Pd2ZnIn (P4/mmm), cadmium atom occupying an indium lattice site, 1 out of 8 / SevenNet-l3i5 (machine-learned potential) / ΔE_sub: 0.02 eV
TiNb2C (P63/mmc) / r²SCAN / atomic volume: 15.1 Å³ per atom
Cu2O (Cmcm), (110) surface, 13.1 Å film / SOGGA / VBM depth below vacuum: 5.26 eV [experiment: Cu2O (Pn-3m): ionisation energy 5.4 eV]
CrNi5Zn4 (P4/mmm), (110) surface, 5.5 Å film / HSE06 / magnetization M: 0.46 μB per atom
LuH2Br (R-3m), 2D slab, layer number N = 1 / HSE06+D3 / thickness excluding van der Waals radii: 6.935 angstrom / lattice parameter along the a axis: 3.651 angstrom
In5Ga2As7 (P1), neutral antisite gallium on the indium sublattice (site 5 of 5), 28-atom simulation cell / SCAN (remark: doubtful: the k-points may have missed a band edge, or a crossing of bands) / calculated energy gap between occupied and unoccupied states: 0.041 eV
Fe2Si3 (P-3m1), aluminum atom occupying an iron lattice site, 1 out of 18 / r²SCAN / ΔE_sub: 0.67 eV
Sc5Sb3S (P63/mcm) / HSE03 / electronic density of states near the Fermi level (within about 0.4 eV): 0.582 states/eV per atom
Hf2TiRu4Al (Pmmm) / HSE06 / atomic volume: 15.3 Å³ per atom
Cd4Sn5GeO16 (P-1), neutral Sn interstitial, 26-atom cell, from the pure elements / HSE06 / E_f: 1.12 eV
3R-tungsten(IV) sulfide (R3m), 2D slab, number of layers: 3 / HSEsol / calculated E_g: 1.69 eV [experiment: WS2 (R3m): optical gap 1.95 eV (film, 1 layer, 295 K, micro-photoluminescence peak)]
NbRu2Cu (P4/mmm), neutral antisite copper on the niobium sublattice, 32-atom simulation cell / HSE06 / electronic density of states near the Fermi level (within about 0.4 eV): 0.664 states/eV per atom
In4Al4As3Sb5 (Cm), neutral copper interstitial, 32 atoms per supercell, pure elements as reference / r²SCAN / E_f: 1.71 eV
SrBiO3, (11-20) film, about 12 Å thick (on the ordered crystal's own axes), with S for the outermost O / PBEsol / VBM depth below vacuum: 6.31 eV
(100) MgZn2SSe2 surface (I-4m2), film thickness 4.0 Å / r²SCAN / VBM depth below vacuum: 6.27 eV
LaTaGe (P4/nmm) / r2SCAN+SOC / electronic density of states near the Fermi level (within about 0.2 eV): 0.706 states/eV per atom
PdV2S2Se4 (C2/m), neutral selenium monovacancy (3-fold site), 27 atoms per supercell, pure elements as reference / SCAN+rVV10 (remark: doubtful: it includes the strain energy of another functional's geometry) / E_f: 1.59 eV
(100) VGa3 surface (I4/mmm), film thickness 7.4 Å / PET-OMat-S (machine-learned potential) / surface energy σ: 1.28 J/m²
(111) L12 Fe3Ni surface, film thickness 8.0 Å / WC / magnetization M: 1.89 μB per atom
(100) MgPb4Se5 surface (C2/m), film thickness 6.1 Å / HSE06 / VBM depth below vacuum: 4.93 eV
(010) BaFeN3 surface (C2/m), film thickness 8.9 Å / r²SCAN / mean nearest-neighbour distance: 1.706 angstrom / slab thickness between the outermost nuclei: 6.928 angstrom / shortest interatomic distance d_min: 1.164 angstrom
Y7LuC3N (R3m) / HSE06 / atomic volume: 22.1 Å³ per atom
VWMoMn (F-43m), Sb substituting for V, 1 in 8 / PBEsol (remark: doubtful: the moment doesn't fit the electron count, so bands are partly filled on this k-mesh) / net spin magnetisation per cell: 0.803 μB / largest single-site spin moment (m_max): 0.171 μB
Mg5Zn3 (P63/mcm), Al substituting for Zn, 1 in 12 / HSE06 / electronic density of states near the Fermi level (within about 0.4 eV): 0.316 states/eV per atom
PtNiAl3 (P3m1), neutral aluminum monovacancy (site 1 of 9), 45 atoms per supercell, pure elements as reference / r²SCAN / E_f: 3.46 eV
Cs5CuAs2 (R-3m), barium atom occupying a cesium lattice site (14-fold site), 1 out of 20 / PBEsol (remark: doubtful: the moment doesn't fit the electron count, so bands are partly filled on this k-mesh) / net spin magnetisation per cell: 0.750 μB / largest single-site spin moment (m_max): 0.086 μB
(100) CaPdGa2Ge surface (I4mm), film thickness 8.2 Å / r2SCAN+SOC / electronic density of states near the Fermi level (within about 0.2 eV): 0.296 states/eV per atom
(10-10) Sc3Ru2IrAl3 surface (P-62m), film thickness 11.7 Å / r²SCAN / mean nearest-neighbour distance: 2.566 angstrom / slab thickness between the outermost nuclei: 10.37 angstrom / shortest interatomic distance d_min: 2.475 angstrom
Ga2GeS (I-42d) / r²SCAN / CBM effective mass: 0.08 m_e
Ga2Al3P2Sb3 (Cm) / PBEsol (remark: doubtful: the gap is so narrow that the bands may be inverted) / directional harmonic mean hole mass ⟨1/m_h*⟩⁻¹: 0.164 m_e
Ta2NbRu (Fm-3m), neutral niobium monovacancy, 32 atoms per supercell, pure elements as reference / PBEsol / E_f: 1.99 eV
(11-20) rhombohedral LaNiO3 surface, film thickness 10.8 Å / AM05 (remark: doubtful: it includes the strain energy of another functional's geometry) / surface energy σ: 1.27 J/m²